Formula & Space group & System & Method & Remark & Result & measured \\
\hline
Pb4SSe2Te & Cm & nanosheet, 2 layers thick & WC & - & calculated bandgap 0.87 eV & - \\
Cd2Mg2S3Te & Pm & - & GGA-PBEsol & - & transverse elastic wave velocity in the polycrystal 1.971 km s⁻¹; elastic Debye temperature θD 223.4 K & - \\
Mg2CdSe2S & Cmc21 & - & GGA-PBEsol & - & mean atomic volume 25.6 A^3/atom & - \\
SrC2-I & - & (1 1 0) slab, d_slab = 11.6 Å & r²SCAN & - & ionisation energy 4.84 eV & - \\
B2 RuSi & - & (1 1 0) slab, d_slab = 12.5 Å & SCAN & - & work function φ 4.97 eV & - \\
NiAs-type MoN & P63/mmc & (10-10) slab, d_slab = 5.0 Å & GGA-PBE & doubtful: it includes the strain energy of another functional's geometry & surface energy γ 0.73 J m-2 & - \\
ordered SnS0.5Se0.5 & Pmc21 & nanosheet, 3 layers thick & LDA & doubtful & ionisation energy 4.44 eV & - \\
B27 TiSi & - & (0 1 0) slab, d_slab = 5.4 Å & GGA-PBEsol & - & D(EF) 0.541 states/eV per atom & - \\
InCu2Sb & P-6m2 & (11-20) slab, d_slab = 6.3 Å & AM05 & - & surface energy γ 1.04 J m-2 & - \\
Bi2TeSe & P3m1 & I substituting for Se (site 1 of 3), 1 in 9 & PBE+D3(BJ) & doubtful & energy of substitution 0.31 eV & - \\
Sn2GeSiO8 & P2/m & - & optB88-vdW & - & hole effective mass (harmonic mean over directions) 1.479 m₀ & - \\
Au3Cu & Pm-3m & (1 1 1) slab, d_slab = 4.6 Å & SCAN & - & electronic density of states near the Fermi level (within about 0.2 eV) 0.301 states/eV per atom & - \\
TiN & P63/mmc & point defect C_N, 1 of 18 replaced & GGA-PBEsol & - & lattice constant a 2.918 Å; unit-cell edge length c 5.067 Å; average bond length at the dopant site (6 nearest neighbors) 2.105 Å; volumetric strain based on volume per atom 0.413 % & - \\
WS2 & - & neutral S vacancy in a sheet, 36-atom cell, W-rich & GGA-PBEsol & - & defect formation enthalpy ΔHf 1.68 eV & - \\
CoNi2Si6 & Immm & (001) surface, 5.7 Å film & LDA & - & work function φ 5.06 eV & - \\
TiV3O8 & Cmmm & point defect N_O (site 1 of 3), 1 of 16 replaced & GGA-PBE & - & lattice constant a 6.443 Å; unit cell dimension b 6.702 Å; unit-cell edge length c 5.776 Å; average bond length at the dopant site (3 nearest neighbors) 1.894 Å; volumetric strain based on volume per atom 2.564 % & - \\
Zn4GeSiO8 & I-4 & neutral O vacancy (next to 1 Si), 42-atom cell, from the pure elements & PBE+D3 & doubtful: it includes the strain energy of another functional's geometry & defect formation enthalpy ΔHf 4.96 eV & - \\
alpha-quartz SiO2 & P3221 & - & GGA-PBE & - & calculated bandgap 5.60 eV & band gap = 9.0 eV (quartz, approximate) \\
W5Mo2 & Fmmm & (100) surface, 4.7 Å film & r²SCAN & - & surface energy γ 4.03 J m-2 & - \\
EuGe2-type CaSi2 & P-3m1 & - & GGA-PBE & - & lattice constant a 3.895 Å; unit-cell edge length c 4.927 Å & a = 3.85, c = 5.2 Å (diffraction) \\
Au3Mg2 & P-3m1 & (0001) slab, d_slab = 5.6 Å & GGA-PBEsol & - & mean nearest-neighbour (NN) spacing 2.667 Å; z_max − z_min of the slab's atomic positions 3.158 Å; shortest interatomic distance 2.618 Å & - \\
AlB2-type HfB2 & - & - & GGA-PBE & - & electronic density of states near the Fermi level (within about 0.4 eV) 0.088 states/eV per atom & - \\
perovskite KMgF3 & Pm-3m & point defect v_K×, supercell size: 40 atoms, reference: pure elements & SevenNet-0+D3(BJ) (machine-learned potential) & - & defect formation enthalpy ΔHf 5.77 eV & - \\
HfWO4 & Cmmm & (1 0 0) slab, d_slab = 10.1 Å & r²SCAN & doubtful: it includes the strain energy of another functional's geometry & surface energy γ 1.21 J m-2 & - \\